LAK predicts that ZnPb2O3 in C2/m, #12 has a cell volume per atom of 20.7 Å³ per atom.
SCAN gives Mo in Im-3m a cell volume per atom of 15.6 Å³ per atom. In experiments on it, the volume is 15.57 Å³/atom (diffraction).
PBE gives CuInO2 in P3m1 a cell volume per atom of 14.5 Å³ per atom. In the lab, CuInO2 (R-3m) shows a volume of 13.60 Å³/atom (diffraction).
optB88-vdW predicts that WTaN2 in P3m1, #156 has a cell volume per atom of 12.6 Å³ per atom.
PBE+D3(BJ) gives In4SeS3 in P-3m1, #164 (+2% biaxial strain in the (0001) plane) a cell volume per atom of 27.8 Å³ per atom.
PET-MAD-S 1.6 (machine-learned potential) gives Al2GaInSe6 in R3, #146 (+2% uniaxial strain along [11-20]) a cell volume per atom of 22.2 Å³ per atom.
rSCAN gives cubic MnSrO3 (at 4.5 GPa) a cell volume per atom of 10.8 Å³ per atom. As measured, MnSrO3 (P63/mmc) at ambient pressure has a volume of 11.64 Å³/atom (diffraction).
RPBE gives Ta3Hf2C5 in R-3m, #166 (+0.5% uniaxial strain along [1-100]) a cell volume per atom of 11.9 Å³ per atom.
r2SCAN+rVV10 gives Mg2SeS in P4/mmm, #123 a cell volume per atom of 18.8 Å³ per atom.
LDA gives Ga3AlCu4O8 in P-3m1, #164 a cell volume per atom of 10.5 Å³ per atom.
PBE+D3(BJ) predicts that Se in Pm-3m, #221 has a cell volume per atom of 21.8 Å³ per atom. When Se (P21/c) is measured, the volume is 30.28 Å³/atom (diffraction).
LDA predicts that AlInRb2Se4 in I-42m, #121 has a cell volume per atom of 27.0 Å³ per atom.
PBE+U gives CuGdSrSe3 in Pnma, #62 a cell volume per atom of 25.4 Å³ per atom.
PBE predicts that GaReBe4 in F-43m, #216 has a cell volume per atom of 10.0 Å³ per atom.
MACE-MPA-0 (machine-learned potential) predicts that La3AgAu2O6 in C2/m has a cell volume per atom of 19.7 Å³ per atom.
PBE+U predicts that Na2Ni4Zn2O7 in P42nm has a cell volume per atom of 11.9 Å³ per atom.
PBE gives Cr6Fe6B in Fd-3m a cell volume per atom of 10.9 Å³ per atom.
PBEsol predicts that InNb4C3 in P6_3/mmc, #194 has a cell volume per atom of 13.2 Å³ per atom.
PBEsol predicts that spinel Sn3N4 in Fd-3m has a cell volume per atom of 13.2 Å³ per atom.
PBEsol predicts that Tl2CaSi2 in P4mm, #99 has a cell volume per atom of 28.4 Å³ per atom.
PBE+U predicts that V2Rb3F9 in P6_3/mmc, #194 has a cell volume per atom of 17.8 Å³ per atom.
LDA gives fluorite-type LuH2 (+0.75% biaxial strain in the (110) plane) a cell volume per atom of 10.0 Å³ per atom. When unstrained LuH2 (Fm-3m) is measured, the volume is 10.62 Å³/atom (diffraction).
PBEsol gives Cd6SeTe5 in P2/m, #10 a cell volume per atom of 26.3 Å³ per atom.
rigid-ion Morse (force field) predicts that SnGe2SiO8 in C2/m (-1% biaxial strain in the (001) plane) has a cell volume per atom of 9.6 Å³ per atom.